Calculated properties

Formula	Space group	Case	Method	Remark	Result	measured
AgMnSi	P4/nmm	-	DFT-PBEsol	-	magnetic moment 0.66 μB/atom	-
UNiSn2	P4/nmm, #129	-	DFT-PBEsol	not the ground state	transverse speed of sound in a polycrystal 2.007 km/s; elastic Debye temperature 243.9 K	-
Cu2NbVO6	R3, #146	uniaxial strain ε = -1.5% along [0001]	WC	doubtful	hole mass (harmonic mean over directions) 2.804 m_e	-
CaCu	P6_3/mmc, #194	constrained to the SrCu lattice	HSEsol	-	density of states within about 0.2 eV of the Fermi level 0.483 states/eV per atom	-
CdSnZn2Te4	Ama2	-	SevenNet-l3i5 (machine-learned potential)	-	volume 34.9 Å³/atom	-
InAl4P4Sb	R3m, #160	-	DFT-PBEsol	-	formation energy -0.37 eV/atom	-
phosphorus trifluoride	Ama2, #40	P = 2 GPa	HSE06+D3	doubtful	hole mass (harmonic mean over directions) 5.480 m_e	-
A15 Nb3Si	Pm-3n, #223	-	DFT (LDA)	-	volume 15.9 Å³/atom	Nb3Si (Pm-3m): volume = 18.79 Å³/atom (diffraction)
Na2ZnBr4	Cmmm, #65	(001) plane strained biaxially by +2%, remaining dimensions unchanged	DFT-PBEsol	doubtful	hole mass (harmonic mean over directions) 1.146 m_e	-
La2NiAl4Ge2	I4/mmm, #139	-	PBEsol+DMFT	-	computed band gap 0.00 eV	-
Ta2WB6	R-3m, #166	uniaxial strain ε = -2% along [11-20]	DFT-r2SCAN	-	lattice constant a 5.281 Å; lattice constant c 10.13 Å; density 12.56 g/cm³; mean distance to the nearest neighbour 1.940 Å; shortest distance from W to its first shell of neighbours 2.412 Å; longest distance from W to its first shell of neighbours 2.435 Å	-
Pb2STe	C2/m	-	DFT-r2SCAN	-	energy relative to the C2/m order -15.59 meV/atom	-
Ru2B3	P6_3/mmc, #194	[11-20], [0001] shear strain component = +2.25%	PBEsol+DMFT	-	largest lasting moment of a d shell in the paramagnet 0.049 μB; largest instantaneous moment of a d shell 1.512 μB; mass enhancement of the quasiparticles 1.122	-
niobium gallium carbide MAX phase	P6_3/mmc, #194	-	OFR2	-	formation energy -0.62 eV/atom	-
Y2Sc3GaN6	Pm, #6	-	PET-OMAD-S (machine-learned potential)	-	shear modulus (Hill average) 115.9 GPa; Young's modulus (Hill average) 287.0 GPa; Poisson's ratio (Hill average) 0.238; longitudinal speed of sound in a polycrystal 7.888 km/s; transverse speed of sound in a polycrystal 4.627 km/s; elastic Debye temperature 668.5 K	-
CdMg2S2Se	R3m, #160	-	DFT-r2SCAN	-	hole mass (harmonic mean over directions) 0.484 m_e; shear modulus (Hill average) 18.58 GPa; Young's modulus (Hill average) 50.23 GPa; elastic constant C11 83.32 GPa; elastic constant C12 46.37 GPa	-
CsEuTe2	P63/mmc	+1.2% uniaxial strain along [0001]	DFT-PBEsol	-	mean transverse strain -0.516 %	-
Mg2Pd5P2	P4/mmm, #123	-	DFT-HSE06	-	formation energy -0.82 eV/atom	-
TaMnNi2	P4/mmm, #123	-	DFT-r2SCAN	without LO-TO splitting	highest zone-center phonon 273 cm-1	-
Zn2InSb2	P-3m1, #164	-	DFT-r2SCAN	-	lattice constant a 4.363 Å; lattice constant c 7.587 Å; density 6.492 g/cm³; mean distance to the nearest neighbour 2.814 Å; shortest distance from In to another atom 3.149 Å	-
MgCd3Zn2S6	P3m1	-	DFT-PBEsol	-	lowest optical phonon at the zone centre (negative if imaginary) 27.44 cm⁻¹; mean electronic relative permittivity 5.787; long-wavelength refractive index (mean over directions) 2.406	-
Ta3TeSe5	Cm, #8	-	HSE06+D3(BJ)	-	computed band gap 0.00 eV	-
TaW6Ru	P4/mmm, #123	-	BLYP	-	density of states within about 0.2 eV of the Fermi level 0.737 states/eV per atom	-
NiPdCu4Zn6	I4/mmm, #139	-	DFT-r2SCAN	-	density of states within about 0.4 eV of the Fermi level 0.313 states/eV per atom	-